Simulation summary

With r2SCAN, we obtain for intermetallic Ti2Cr (Cmcm) (under uniaxial strain of -2.4% in the [010] direction) a lattice constant a of 3.092 angstrom, a cell length b of 12.52 angstrom, a unit-cell parameter c of 4.631 angstrom, a mass density of 5.476 g cm⁻³, a nearest-neighbor distance averaged over all atoms of 2.431 angstrom and a d_min(Ti–first shell) of 2.424 angstrom. Experiment gives unstrained ScTe (P63/mmc) a = 4.097, c = 13.602 Å (293 K, diffraction). Experiment gives unstrained ScTe (hexagonal, P63/mmc) a density of 5.65 g/cm³ (298 K). Calculations on scandium telluride (ScTe) (P63/mmc) (-0.8% equibiaxial strain in (0001)) with r2SCAN yield a lattice constant a of 4.098 angstrom, a unit-cell parameter c of 13.87 angstrom, a mass density of 5.683 g cm⁻³, a nearest-neighbor distance averaged over all atoms of 2.913 angstrom, a d_min(Te–first shell) of 2.893 angstrom and a distance from tellurium to the furthest atom in its first coordination sphere of 2.974 angstrom.